First-principles data

With DFT (r2SCAN), we obtain for BaInAsO (Cmc21) (gap: own, wavelength: 589, thickness: 500) a 589 nm birefringence of 1.083. With an independent-particle absorption spectrum (r²SCAN+rVV10, shifted to HSE06's gap), we obtain for Ta2Hg3O2F8 (P1) a 589 nm birefringence of 1.728, an index of refraction n for 589 nm light of 2.56 and a calculated optical absorption edge minus bandgap of 0.03 eV. Calculations on Ag2BaGeSe4 (I222) with an independent-particle absorption spectrum (r²SCAN+rVV10, shifted to HSE06's gap) yield a 589 nm birefringence of 0.255, an index of refraction n for 589 nm light of 2.92 and a calculated optical absorption edge minus bandgap of 1.32 eV. Calculations on B2S3 (P1) with an independent-particle absorption spectrum (r²SCAN, shifted to HSE06's gap) yield a 589 nm birefringence of 0.718, an index of refraction n for 589 nm light of 2.24 and a calculated optical absorption edge minus bandgap of 0.02 eV. Calculations on GaCuK2P2 (Ibam) with an independent-particle absorption spectrum (r²SCAN+rVV10, shifted to HSE06's gap) yield a 589 nm birefringence of 0.608, an index of refraction n for 589 nm light of 3.37 and a calculated optical absorption edge minus bandgap of 0.97 eV. As measured, WMgO4 (P2/c) has a refractive index of 2.167 (at 1064 nm, greatest principal value, prisms). With an independent-particle absorption spectrum (r²SCAN, shifted to HSE06's gap), we obtain for wolframite-type WMgO4 (P2/c) a 589 nm birefringence of 0.110, an index of refraction n for 589 nm light of 2.15 and a calculated optical absorption edge minus bandgap of 0.07 eV. With an independent-particle absorption spectrum (r²SCAN+rVV10, shifted to HSE06's gap), we obtain for SnHg3F6 (P-1) a 589 nm birefringence of 1.219, an index of refraction n for 589 nm light of 2.37 and a calculated optical absorption edge minus bandgap of 0.55 eV. With an independent-particle absorption spectrum (r²SCAN+rVV10, shifted to HSE06's gap), we obtain for NbCsS2 (P6_3/mmc) a 589 nm birefringence of 0.909, an index of refraction n for 589 nm light of 3.62 and a calculated optical absorption edge minus bandgap of 0.71 eV. Calculations on Mo3Se2S4 (P-62m) with an independent-particle absorption spectrum (r²SCAN+rVV10, shifted to HSE06's gap) yield a 589 nm birefringence of 1.724, an index of refraction n for 589 nm light of 4.12 and a calculated optical absorption edge minus bandgap of 0.34 eV. With r²SCAN+D4, we obtain for SbSI (P3m1) (gap: own, wavelength: 589, thickness: 500) a 589 nm birefringence of 0.753. With DFT (r2SCAN), we obtain for SnS (P2_13) (gap: own, wavelength: 589, thickness: 500) a 589 nm birefringence of 0.000. With an independent-particle absorption spectrum (r²SCAN+rVV10, shifted to HSE06's gap), we obtain for InSBr (Pmmn) a 589 nm birefringence of 0.163, an index of refraction n for 589 nm light of 2.44 and a calculated optical absorption edge minus bandgap of 0.50 eV.